Simulation summary

NiGe (nickel monogermanide) (P4/nmm), -4.5% biaxial strain in the (110) plane, other dimensions held
functional: GGA-PBEsol
electronic DOS in a window of about ±0.2 eV centered on the Fermi energy: 0.302 states/eV per atom
Fermi-surface average of v_F: 5.972 10⁵ m/s
ΔE vs. the undeformed cell: 81.13 meV per atom
mean biaxial stress (tension positive): -25.64 GPa

Tl₇InS₄ (thallium indium sulfide) (P3m1)
functional: HSE06 hybrid DFT
direction-averaged hole mass m_h (harmonic mean): 0.834 m_0
isotropic shear modulus μ (Hill approximation): 5.85 GPa
Hill Young's modulus E_H: 14.95 GPa
maximum zone-centre vibrational frequency of the computational cell: 215.3 cm⁻¹
mixing energy relative to In₂S and Tl₂S in the P3̄m1 structure: -2.094 meV per atom
Hill-averaged Poisson ratio: 0.278

Sr₄Te₃ (strontium telluride) (R3̄m), at 1 GPa
functional: GGA-PBEsol
lowest optical phonon frequency at Γ (imaginary shown as negative): 40.64 cm⁻¹

Li₂AlGaSe₄ (lithium aluminum gallium selenide) (I4̄)
functional: HSE06 hybrid DFT
computed direct gap E_g,dir: 3.582 eV
direction-averaged hole mass m_h (harmonic mean): 0.530 m_0
isotropic shear modulus μ (Hill approximation): 19.80 GPa
Hill Young's modulus E_H: 50.96 GPa
single-crystal elastic constant C11: 57.84 GPa
single-crystal elastic constant C12: 24.84 GPa

Pd₇Cu intermetallic (Fm3̄m)
functional: GGA-PBEsol
polycrystalline longitudinal sound velocity: 4.854 km s⁻¹
transverse wave speed c_T in a polycrystalline solid: 2.225 km s⁻¹
Debye temperature from elastic constants: 308.2 K

B1 indium monophosphide, -2.25% uniaxial strain along [111]
functional: DFT-LDA
remark: without LO-TO splitting
highest optical phonon frequency at Γ: 183 cm⁻¹
experimental value: unstrained InP (zinc blende (B3), F-43m): highest zone-centre phonon 306.9 cm⁻¹ (confocal micro-Raman)

delta-hafnium(III) nitride
functional: optB88-vdW
electronic DOS in a window of about ±0.2 eV centered on the Fermi energy: 0.306 states/eV per atom
Fermi-surface average of v_F: 10.78 10⁵ m/s

Mo₂RuCu intermetallic (Cmmm), on the lattice of Ta2RuCu
functional: r2SCAN+D3(BJ)
electronic DOS in a window of about ±0.2 eV centered on the Fermi energy: 0.836 states/eV per atom
Fermi-surface average of v_F: 3.769 10⁵ m/s

B19 IrW (Pmma), -1.5% biaxial strain in the (010) plane
functional: r2SCAN+rVV10
mean atomic volume: 15 Å3/atom
experimental value: unstrained IrW (Pmma): volume 14.78 Å³/atom (diffraction)

CaAu₂In intermetallic (P4/mmm)
functional: HSE06 hybrid DFT
remark: without LO-TO splitting
highest optical phonon frequency at Γ: 197 cm⁻¹

ScLuAs₂O₈ (I4̄m2)
functional: M06-SX
computed band gap: 6.6 eV

Al₃InAsSb₃ (Amm2)
functional: PET-MAD-S 1.6 (machine-learned potential)
remark: without LO-TO splitting
highest optical phonon frequency at Γ: 334 cm⁻¹